crystal	space group	experiment	method	K_0 [GPa]
Ba20OTe19	Cc	-	r2SCAN+rVV10	30
Sc3Bi2N2	R-3m	-	r2SCAN	57
Ag₃Co₃MnO₈	P2/m	-	r2SCAN+U+rVV10	124
Sc₄AsS₄	I4/m	-	r2SCAN+rVV10	82
Ni₂₉Ir₂O₃₂	Cm	-	r2SCAN+U	206
Sc7B2N5H2	R3m	-	r2SCAN	185
Mg₃W₂O₁₀	Pbcn	-	r2SCAN+U	132
Mg₂HfTiO₆	Ibca	-	r2SCAN+U	171
Ni16AlSi7O32	Cm	-	r2SCAN+U	161
NaCl-type MgSe	-	bulk modulus = 62.8 GPa (powder, energy-dispersive X-ray diffraction under pressure)	LDA	69
LaPtAs	P6₃/mmc	-	r2SCAN	110
BaYCuS3	Cmcm	-	r2SCAN	58